First-principles data

Calculations on ordered TiTa₀.₅Nb₀.₅B₄ [Pmmm] (under biaxial strain of -1.5% in the (100) plane) with GGA-PBEsol yield an atomic volume of 9 Å^3/atom. With LDA, we obtain for TiNbN₂ [P4/mmm] (under biaxial strain of +1.6% in the (110) plane) an atomic volume of 10 Å^3/atom. With GGA-PBEsol, we obtain for ordered Sc₀.₅Al₀.₅N [P4/mmm] (under biaxial strain of +0.8% in the (110) plane) an out-of-plane strain normal to (110) of -0.477 %. With GGA-PBE, we obtain for ordered Ta₀.₅Nb₀.₅Sb [Imm2] an atomic volume of 21 Å^3/atom. Calculations on 1T-PtSe₂ [P3̄m1] ((0001)-plane biaxial strain: +2.4%, cell clamped out of plane) with PBE+D3(BJ) yield a lowest optical phonon frequency at Γ (imaginary shown as negative) of 151.3 cm-1. With LDA, we obtain for KSnAs [P6₃/mmc] (at the lattice parameters of KZnAs) (remark: doubtful) a near-Fermi-level density of states (DOS, window half-width ≈ 0.2 eV) of 0.494 states/eV per atom. Calculations on CaPdCoAs₂ [P4̄m2] with r²SCAN (remark: doubtful: it includes the strain energy of another functional's geometry) yield a ΔEf of -0.7 eV/atom. Calculations on LuYTi₂O₆ [P4/mmm] with GGA-PBEsol (remark: doubtful: it includes the strain energy of another functional's geometry) yield a ΔEf of -3.1 eV/atom. Calculations on CaLaAuSi3 [Amm2] (-2.25% biaxial strain in the (001) plane) with r²SCAN yield a longest La bond length in the first coordination shell of 3.315 Å and an out-of-plane strain normal to (001) of 1.352 %. Calculations on MnFe₂Ni₉ [P3̄m1] (under biaxial strain of -1.5% in the (0001) plane) with GGA-PBE yield a near-Fermi-level density of states (DOS, window half-width ≈ 0.4 eV) of 0.804 states/eV per atom, a spin polarization P close to the Fermi level of -33.03 % and a maximum local spin moment of 3.065 μ_B. With r²SCAN, we obtain for ordered Cd₀.₅Zn₀.₅O [P3m1] (under biaxial strain of -0.5% in the (0001) plane) a cell parameter a of 3.378 Å, a c-axis lattice parameter of 22.66 Å, a D_calc of 6.224 g/cc, a mean NN distance of 2.041 Å, a min. O–1NN distance of 1.940 Å and a longest O bond length in the first coordination shell of 2.209 Å. With GGA-PBEsol, we obtain for PbHgSeTe [P4/mmm] (at 2 GPa) a theoretical Eg of 0.0 eV. With GGA-PBE, we obtain for PrNi₄C₄ [P4₂/n] a ΔEf of 0.1 eV/atom. Calculations on La₂YAlO₆ [R3̄] with HSE yield a theoretical Eg of 6.2 eV. With HSE06@PBE, we obtain for SnSi5C6 [P3m1] (-3% uniaxial strain along [1-100]) a theoretical Eg of 1.0 eV. With HSE, we obtain for LiIn₃As₂Se₂ [P4̄m2] a theoretical Eg of 0.9 eV. Calculations on Zn5S2SeTe2 [R3m] with MACE-MPA-0 (machine-learned potential) yield a bulk modulus B0 of 49 GPa. With PBE0@PBE, we obtain for InAlSb2 [R3m] (at 4 GPa) a theoretical Eg^dir of 1.966 eV. As measured, NiAl (Pm-3m) at ambient pressure has a volume of 11.96 Å³/atom (diffraction). With SCAN, we obtain for B2 NiAl [Pm-3m] (at 2.5 GPa) an atomic volume of 11 Å^3/atom. With GGA-PBE, we obtain for In2CO [P4/mmm] (+2% biaxial strain in the (001) plane) a cell parameter a of 3.508 Å, a c-axis lattice parameter of 4.584 Å, a D_calc of 7.585 g/cc, a mean NN distance of 2.292 Å, a min. C–1NN distance of 2.292 Å and a longest C bond length in the first coordination shell of 2.480 Å. With PET-OMat-S (machine-learned potential), we obtain for FeRu [Pm-3m] (remark: not the ground state) a longitudinal wave velocity of the polycrystalline aggregate of 5.507 km s⁻¹, a transverse sound velocity vt of the polycrystalline aggregate of 3.014 km s⁻¹ and a Debye temperature from elastic wave velocities of 426.0 K. With LDA, we obtain for NiMo2 [I4/mmm] a theoretical Eg of 0.0 eV. Measurements on CsCl (Pm-3m) find a bulk modulus of 17.1 GPa (isothermal, static compression). With PBE+D3(BJ), we obtain for alpha-CsCl a bulk modulus B0 of 17 GPa. Calculations on WC-type MoN with r2SCAN+D3(BJ) yield a near-Fermi-level density of states (DOS, window half-width ≈ 0.2 eV) of 0.527 states/eV per atom, an average Fermi velocity of 6.517 10⁵ m/s and an E − E(P63/mmc) of 92.95 meV atom⁻¹.